When O4SiSn (space group #216) is calculated with PBE (remark: without LO-TO splitting), the highest optical phonon frequency at Γ is 1037 1/cm.
We ran PBEsol on β-Si3N4 (space group P63/m) (remark: without LO-TO splitting) and found that its highest optical phonon frequency at Γ is 1043 1/cm. Experimentally, it has a highest zone-centre phonon of 1045 cm⁻¹ (beta, ceramic, 300 K, micro-Raman).
We ran PET-OMAD-S (machine-learned potential) on hexagonal diamond Si (biaxially strained by +1% in the (10-10) plane) (remark: without LO-TO splitting) and found that its highest optical phonon frequency at Γ is 493 1/cm. Measurements on unstrained Si (4-layer polytype, P63/mmc) find a highest zone-centre phonon of 516 cm⁻¹ (powder, Raman at room temperature).
We ran PBEsol on Cd3HgSTe3 (space group #25) (remark: without LO-TO splitting) and found that its highest optical phonon frequency at Γ is 260 1/cm.
When CdMgTe2 (space group #115) (-2.4% [001] uniaxial strain, lateral dimensions fixed) is calculated with PBEsol (remark: doubtful: the differences between the cells may be largely numerical noise or rounding; without LO-TO splitting), the highest optical phonon frequency at Γ is 266 1/cm.
When Hf3Se10Zr2 (space group #164) (biaxially strained by +0.5% in the (0001) plane) is calculated with MACE-MPA-0+D3(BJ) (machine-learned potential) (remark: without LO-TO splitting), the highest optical phonon frequency at Γ is 229 1/cm.
We ran Stillinger-Weber (force field) on CdHgSe2 (space group #115) (biaxially strained by +0.5% in the (001) plane) (remark: without LO-TO splitting) and found that its highest optical phonon frequency at Γ is 243 1/cm.
We ran MACE-MPA-0 (machine-learned potential) on BaO6PbS (space group #216) (remark: without LO-TO splitting) and found that its highest optical phonon frequency at Γ is 645 1/cm.
We ran PBEsol on AlGaN2 (space group #156) (remark: without LO-TO splitting) and found that its highest optical phonon frequency at Γ is 700 1/cm.
We ran PBE on TiO2 (space group P42/nmc) (on the lattice of HfO2) (remark: without LO-TO splitting) and found that its highest optical phonon frequency at Γ is 563 1/cm. Measurements on unstrained TiO2 (rutile, P42/mnm) find a highest zone-centre phonon of 826 cm⁻¹ (single crystal, B2g mode).
When GaInSe2 (space group #160) (P = 2 GPa) is calculated with SevenNet-0+D3(BJ) (machine-learned potential) (remark: without LO-TO splitting), the highest optical phonon frequency at Γ is 267 1/cm.
When K2PSbSn2 (space group #156) is calculated with PBE (remark: without LO-TO splitting), the highest optical phonon frequency at Γ is 260 1/cm.
We ran MACE-MPA-0 (machine-learned potential) on InSnTe2 (space group #123) (remark: without LO-TO splitting) and found that its highest optical phonon frequency at Γ is 81 1/cm.
We ran PET-OMAD-S+D3(BJ) (machine-learned potential) on 6H-CdI2 (space group #164) (remark: without LO-TO splitting) and found that its highest optical phonon frequency at Γ is 152 1/cm.
We ran PBEsol on InAlP2 (space group R3m) (at 8 GPa) (remark: without LO-TO splitting) and found that its highest optical phonon frequency at Γ is 466 1/cm.
When GePt2Si (space group #11) is calculated with SevenNet-0 (machine-learned potential) (remark: without LO-TO splitting), the highest optical phonon frequency at Γ is 343 1/cm.
We ran r2SCAN on AlAs2B (space group #160) (remark: without LO-TO splitting) and found that its highest optical phonon frequency at Γ is 638 1/cm.
We ran PBE+D3(BJ) on GeSiSn2 (space group #115) (biaxially strained by -0.5% in the (001) plane) (remark: without LO-TO splitting) and found that its highest optical phonon frequency at Γ is 324 1/cm.
We ran PET-OMAD-S (machine-learned potential) on Ge5Si4Sn (space group #8) (remark: without LO-TO splitting) and found that its highest optical phonon frequency at Γ is 393 1/cm.
When K2CaZnF6 (space group P4/mmm) is calculated with PET-MAD-S 1.6 (machine-learned potential) (remark: without LO-TO splitting), the highest optical phonon frequency at Γ is 526 1/cm.
When a two-dimensional (2D) nanosheet of C (uniaxially strained by +3% along a shortest lattice vector) is calculated with PBE (remark: without LO-TO splitting), the highest optical phonon frequency at Γ is 1520 1/cm.
We ran PBEsol on AlGaNP (space group #160) (P = 10 GPa) (remark: without LO-TO splitting) and found that its highest optical phonon frequency at Γ is 579 1/cm.
When CaO6SrZr2 (space group #65) is calculated with r2SCAN+rVV10 (remark: without LO-TO splitting), the highest optical phonon frequency at Γ is 775 1/cm.
When C2NbTa (space group #187) (biaxially strained by -2.4% in the (0001) plane) is calculated with PET-OMat-S (machine-learned potential) (remark: without LO-TO splitting), the highest optical phonon frequency at Γ is 669 1/cm.